Calculated properties

Compound, Symmetry, Case, Method, Calculated Eg [eV], experiment
monoclinic In2Au2O3S3, "C2, No. 5", (100)-plane biaxial strain: +2%, HSE06@PBE, 0.8, -
rocksalt PbTe, -, +2.4% uniaxial deformation along [001], GW (G0W0 from PBE), 1.1, unstrained PbTe (Fm-3m): band gap 0.26 eV
rhombohedral Fe2CoNi2, "R-3m, No. 166", -, r2SCAN, 0.0, -
ordered InSe0.5S0.5, -, "isolated sheet, biaxial in-plane strain ε = +1%", HSE06@PBE, 2.1, -
WSeTe, -, "isolated sheet, biaxial in-plane strain ε = +2.4%", LDA, 1.3, -
orthorhombic AgFeO2, "Cmcm, No. 63", +1% uniaxial deformation along [100], vdW-DF-C09, 0.0, "unstrained AgFeO2 (3-layer polytype, R-3m): optical gap 1.82 eV (powder, diffuse reflectance)"
trigonal ordered Sn0.25Ge0.75, "P3m1, No. 156", -, HSE06, 0.0, -
tetragonal Ba2InTaO6, "P4/mmm, No. 123", -, HSEsol, 1.8, -
tetragonal BaCoFeAs2, "I-4m2, No. 119", (001)-plane biaxial strain: +2%, PBE+SOC, 0.0, -
trigonal CaZn5O6, "P31m, No. 157", -, HSE06@PBE, 2.9, -
monoclinic InAl2N3, "Cc, No. 9", (010)-plane biaxial strain: -0.75%, LDA, 2.1, -
wurtzite GaP, "P63mc, No. 186", (10-10)-plane biaxial strain: +0.8%, PBE, 1.3, "GaP (wurtzite, P63mc): band gap 2.13 eV (nanostructure, 4 K)"
tetragonal ordered Hf0.5Zr0.5O2, "P-4m2, No. 115", -, PBE, 4.3, -
Zr3Mn3Bi2, R32, -, r2SCAN, 0.0, -
MgHgZn2Te4, Cm, -, PBEsol, 0.4, -
orthorhombic B4N3P, "Imm2, No. 44", -, LDA, 0.5, -
monoclinic Y6TaNbO14, "C2/m, No. 12", -, r2SCAN, 3.4, -
PbV2O6, C2/m, -, HSE06, 3.3, PbV2O6 (Pnma): band gap 2.6 eV
cubic perovskite CaTiO3, -, -, GW (G0W0 from PBE), 3.4, CaTiO3 (Pnma): band gap 3.62 eV
tetragonal Ag3Pd3Sb2, "I-4m2, No. 119", -, PBEsol, 0.0, -
monoclinic ordered Ge0.25Si0.75O2, "C2, No. 5", -0.5% uniaxial deformation along [010], GW (G0W0 from PBE), 8.1, -
orthorhombic TaSbSe5, "Cmmm, No. 65", external pressure of 20 GPa, HSE06, 0.0, -
TiNbCo4Al2, Pmm2, +1% uniaxial strain along [001], PBEsol, 0.0, -
monoclinic YGa2N3, "Cm, No. 8", -, HSE06@PBE, 2.4, -